Calculated properties

We ran DFT (r2SCAN) on rhombohedral LaCsTe2 [R3m] and found that its mean electronic relative permittivity is 5.394, its long-wavelength refractive index (mean over directions) is 2.322 and its birefringence (extraordinary less ordinary index) is -0.250.
When tetragonal FePdOTe [P4/nmm] (-1.5% uniaxial strain parallel to [110]) is calculated with hybrid DFT (HSE06) (remark: doubtful: it relaxed to a cell whose proportions differ from the given one's by over 8%), the volume is 17 Å³/atom.
When rhombohedral Nb2HfC2 [R-3m] is calculated with DFT (r2SCAN), the resistivity times mean free path, ρλ (along c) is 23.72 10⁻¹⁶ Ω m².
When orthorhombic Ni2RuCa2 [Immm] is calculated with TM, the density of states within about 0.2 eV of the Fermi level is 0.891 states/eV per atom.
When orthorhombic Co2V [Immm] is calculated with DFT-PBEsol, the lowest optical phonon at the zone centre (negative if imaginary) is 161.2 cm⁻¹.
When trigonal Ga4In2N3Sb3 [P3m1] is calculated with PET-OMat-S (machine-learned potential), the volume is 22 Å³/atom.
When Ba2ScTaO6 [P4/mmm] is calculated with DFT (LDA), the mean electron mass is 0.56 m_e.
When normal spinel Mg2SnO4 [Fd-3m] is calculated with sX-LDA, the calculated smallest direct gap is 3.524 eV.
When tetragonal Zn2RuLa3 [P4/mmm] ((001)-plane biaxial strain: -0.8%) is calculated with hybrid DFT (HSE06), the volume is 25 Å³/atom.
When hexagonal V2CSn [P6_3/mmc] (using the V2CGe cell parameters) is calculated with hybrid DFT (HSE06), the density of states within about 0.2 eV of the Fermi level is 0.436 states/eV per atom.
When monoclinic ScYO4 [Cm] is calculated with PET-OMAD-S (machine-learned potential), the volume is 12 Å³/atom.
When hexagonal SnSc4B2Se [P-6m2] is calculated with r²SCAN+SOC, the density of states within about 0.2 eV of the Fermi level is 0.624 states/eV per atom.
When tetragonal Au2RuCo [I-4m2] (using the RuRhAu2 cell parameters) is calculated with r²SCAN+SOC, the net moment is 1.1 μB/atom.
When hexagonal Cu2ScMg [P6_3/mmc] is calculated with PET-OMat-S (machine-learned potential), the elastic constant C44 is 25.87 GPa, the Poisson's ratio (Hill average) is 0.337, the longitudinal speed of sound in a polycrystal is 4.870 km/s, the transverse speed of sound in a polycrystal is 2.416 km/s and the elastic Debye temperature is 315.0 K.
We ran MACE-MPA-0+D3(BJ) (machine-learned potential) on NaAgAl2S4 [I-4] (remark: without LO-TO splitting) and found that its top optical phonon is 450 cm-1.
When tetragonal InFe2Y3 [P4/mmm] is calculated with DFT (r2SCAN) (remark: doubtful: it relaxed to a cell whose proportions differ from the given one's by over 8%), the volume is 23 Å³/atom.
We ran r²SCAN+D3(BJ) on hexagonal Rh5Mg [P-62m] and found that its density of states within about 0.2 eV of the Fermi level is 1.102 states/eV per atom.
When InSb-IV [Cmcm] (+2.4% uniaxial strain parallel to [100]) is calculated with DFT (r2SCAN), the volume is 29 Å³/atom. In the lab, unstrained InSb (F-43m) shows a volume of 33.85 Å³/atom (diffraction).
When tetragonal Au3Ni [P4/mmm] is calculated with r²SCAN+rVV10, the density of states within about 0.2 eV of the Fermi level is 0.505 states/eV per atom and the mean Fermi velocity is 5.773 10⁵ m/s.
We ran DFT (r2SCAN) on tetragonal CuAgSrGe2 [I-4m2] and found that its lowest optical phonon at the zone centre (negative if imaginary) is 55.07 cm⁻¹.
When SiGe3 [R-3m] is calculated with DFT-PBEsol (remark: without LO-TO splitting), the top optical phonon is 461 cm-1.
When hexagonal NiCuTa [P6_3/mmc] is calculated with hybrid DFT (HSE06) (remark: without LO-TO splitting), the top optical phonon is 242 cm-1.
We ran hybrid DFT (HSE06) on PtCu3 [Pm-3m] (-1.2% biaxial strain in the (001) plane) (remark: doubtful) and found that its mean Fermi velocity is 8.494 10⁵ m/s.
When AuPdSn [P4/nmm] (on the lattice of AuInSn) is calculated with hybrid DFT (HSE06), the calculated band gap is 0.0 eV.
We ran hybrid DFT (HSE06) on tetragonal InPdNi2 [P4/mmm] (remark: doubtful: it relaxed to a cell whose proportions differ from the given one's by over 8%) and found that its energy of formation is -0.3 eV/atom.
When trigonal Pb2GeSe2Te [P3m1] (using the Pb2SnSe2Te cell parameters) is calculated with hybrid DFT (HSE06) (remark: without LO-TO splitting), the top optical phonon is 158 cm-1.
We ran PET-OMAD-S (machine-learned potential) on tetragonal Fe2LaGe2 [I4/mmm] and found that its volume is 17 Å³/atom.
We ran rev-vdW-DF2 on tetragonal VTi2B2 [P4/mbm] and found that its density of states within about 0.2 eV of the Fermi level is 0.950 states/eV per atom.
When rhombohedral Cd5S4Se [R3m] (at 4 GPa) is calculated with hybrid DFT (HSE06), the calculated smallest direct gap is 1.817 eV.
We ran hybrid DFT (HSE06) on Sc2InAlN4 [P3m1] (remark: without LO-TO splitting) and found that its top optical phonon is 763 cm-1.
We ran hybrid DFT (HSE06) on tetragonal NbZrAs [I4/mmm] ((001)-plane biaxial strain: -1.6%) (remark: doubtful) and found that its energy relative to the unstrained cell is 9.500 meV/atom.
When trigonal TlScGeF6 [P312] is calculated with DFT (r2SCAN) (remark: doubtful), the mean electron mass is 2.03 m_e.